Calculated properties

## ordered Cd₀.₇₅Zn₀.₂₅Se₀.₅Te₀.₅ (Amm2), neutral Te-on-Zn antisite (TeZn), 32-atom cell
DD-r²SCANH results
calculated largest spacing between adjacent energy levels near the Fermi level: 1.101 eV
calculated E_gap (HOMO-LUMO): 1.101 eV
net spin magnetic moment per cell: 2 μB
highest spin moment of any atom: 0.692 μB

## cubic boron arsenide, Mn atom occupying a B lattice site (MnB), 1 in 27
PBEsol+U results
calculated largest spacing between adjacent energy levels near the Fermi level: 0.378 eV
calculated E_gap (HOMO-LUMO): 0.000 eV
experiment: undoped BAs (cubic (zinc blende), F-43m): band gap 1.82 eV (single crystal, 300 K, UV-visible absorption)